First-principles data

When InAl<sub>3</sub>Sb<sub>2</sub>As<sub>2</sub> (No. 160) is calculated with r2SCAN+D3(BJ), the formation energy per atom is -0.34 eV per atom.

We ran AM05 on NiGa<sub>2</sub>Se<sub>4</sub> (No. 111) and found that its net magnetization is 0.22 Bohr magnetons per atom.

We ran optB88-vdW on MnCo (Pmma) (+0.5% biaxial strain in the (001) plane) and found that its theoretical energy gap is 0.00 eV.

When CuBiZrS4 (Imma) (at 1 GPa) is calculated with r²SCAN, the lowest optical-branch frequency at the BZ center (negative for an imaginary mode) is 40.03 cm⁻¹.

We ran r²SCAN on hR24-tungsten triboride and found that its D(E) averaged from about 0.2 eV below to about 0.2 eV above E<sub>F</sub> is 0.093 states/eV per atom.

When purple plague (AuAl<sub>2</sub>) ((111) in-plane biaxial strain of -1.5%) is calculated with EAM (force field) (remark: without LO-TO splitting), the ω<sub>max</sub>(Γ) is 199 cm⁻¹.

When BaIn<sub>2</sub>Se<sub>4</sub> (No. 97) is calculated with BEEF-vdW, the volume per atom is 33.2 A^3/atom.

When TiWN (No. 157) is calculated with PBEsol+DMFT, the theoretical energy gap is 0.00 eV.

We ran LDA on FeTl3 (P42/mnm) and found that its D(E) averaged from about 0.4 eV below to about 0.4 eV above E<sub>F</sub> is 0.614 states/eV per atom, its spin polarisation in the vicinity of the Fermi level is -15.86 % and its maximum site-projected spin moment is 2.629 Bohr magnetons.

We ran r²SCAN on MgS<sub>2</sub> (No. 205) ((001) in-plane biaxial strain of +1%) and found that its theoretical density is 2.557 g cm⁻³, its mean nearest-neighbor separation is 2.252 Å, its shortest Mg–X distance (X in the first shell) is 2.581 Å, its longest center-to-vertex distance in the Mg coordination polyhedron is 2.614 Å and its lattice strain Δd/d<sub>0</sub> of the (001) planes is -0.590 %.

When ordered Ga<sub>0.5</sub>Al<sub>0.5</sub>N (No. 25) is calculated with DD-r2SCANH, the theoretical energy gap is 4.61 eV.

We ran r2SCAN+D3(BJ) on Ti<sub>2</sub>SSe<sub>2</sub>Te (No. 156) (remark: without LO-TO splitting) and found that its ω<sub>max</sub>(Γ) is 349 cm⁻¹.

We ran optB88-vdW on TeO3 (R-3c) and found that its volume per atom is 12.4 A^3/atom. In the lab, it shows a volume of 11.27 Å³/atom (diffraction).

When NaMgRhH6 (F-43m) is calculated with TPSSh, the theoretical minimum direct band gap is 4.551 eV.

When HfGeO<sub>4</sub> (hafnium germanate) (No. 119) is calculated with HSE06, the theoretical energy gap is 4.77 eV.

We ran GGA-PBEsol on BaSrHf2O6 (R3) ([0001], [11-20] shear strain component = +1.5%) and found that its total energy per atom referenced to zero strain is 0.456 meV atom⁻¹ and its shear stress τ is 0.645 GPa.

When BSiPN<sub>4</sub> (No. 146) (+4.5% biaxial strain in (10-10), no Poisson relaxation) is calculated with HSE06, the theoretical energy gap is 5.21 eV.

We ran r²SCAN on BeZnSi<sub>2</sub>P<sub>4</sub> (No. 82) and found that its B<sub>0</sub> is 97 GPa.

We ran r²SCAN on SrAg2Ga2 (I4/mmm) and found that its theoretical density is 6.722 g cm⁻³, its mean nearest-neighbor separation is 2.749 Å, its unit cell dimension a is 4.666 Å, its c is 10.05 Å and its average of the 16 shortest interatomic distances from the Sr site is 3.479 Å.

We ran rSCAN on W<sub>2</sub>AlSb<sub>3</sub> (No. 115) and found that its formation energy per atom is 0.35 eV per atom.

When BaMn<sub>2</sub>NAs (No. 107) is calculated with HSE06 (remark: doubtful: it relaxed to a cell whose proportions differ from the given one's by over 8%), the volume per atom is 21.9 A^3/atom.

We ran MS0 on MoAlO<sub>4</sub> (No. 65) and found that its volume per atom is 9.9 A^3/atom.

We ran r²SCAN on Mg<sub>2</sub>SnSiP<sub>4</sub> (No. 82) and found that its B<sub>0</sub> is 71 GPa.

We ran GGA-PBEsol on NaCdSb (No. 194) and found that its elastic modulus C<sub>44</sub> is 10.82 GPa, its Poisson's ratio (Hill) is 0.267, its polycrystalline P-wave velocity is 2.929 km/s, its polycrystalline shear wave velocity is 1.652 km/s and its Θ<sub>D</sub> (elastic) is 181.8 K. As measured, NaCdSb (Pnma) has a longitudinal speed of sound of 2.836 km/s (ceramic, measured speed of sound) and a transverse speed of sound of 1.564 km/s (ceramic, measured speed of sound).